| crystal | symmetry | case | observed | method | calculated E_gap [eV] |
|---|---|---|---|---|---|
| Al2 As2 Ca1 | R-3m, rhombohedral | sheared by +5.4% between the [1-100] and [11-20] axes | - | CAM-B3LYP | 3.16 |
| Ag3 Hf1 Pt2 Sc2 | Amm2, orthorhombic | at p = 5 GPa | - | HSE06 hybrid DFT | 0.00 |
| As1 Ga3 In1 Sb3 | R3m, rhombohedral | -3% strain along the [11-20] axis, no transverse cell relaxation | - | HSE06 hybrid DFT | 0.58 |
| As2 Hf1 Mn2 | I4/mmm, tetragonal | - | - | PBEsol+DMFT | 0.00 |
| C7H3ClN2O2 | P-1, triclinic | biaxial ε∥ = +0.75%, (001) plane | - | HSE06+D3 | 3.86 |
| C6H4BBrO2 | C2/c | - | - | HSE06+D3 | 4.78 |
| Ti1 W2 | Cmcm, orthorhombic | - | - | HSE06 hybrid DFT | 0.00 |
| Ag3 Ir1 Ni1 Pt2 | Cm, monoclinic | with the lattice vectors of IrNiCu2Ag3 | - | HSE12 | 0.00 |
| Bi2InS4I | C2/m | -3% biaxial strain in the (001) plane | - | WC | 1.22 |
| PtPd2Tl | P4/mmm | - | - | HSE06 hybrid DFT | 0.00 |
| H4MnAs3NS6 | R3 | +0.75% biaxial strain in the (0001) plane | unstrained H4MnAs3NS6 (R3): band gap = 2.08 eV (optical absorption edge) | BLYP | 1.37 |
| Al3 Nb1 Ru4 | P4/mmm, tetragonal | - | - | HSE06 hybrid DFT | 0.00 |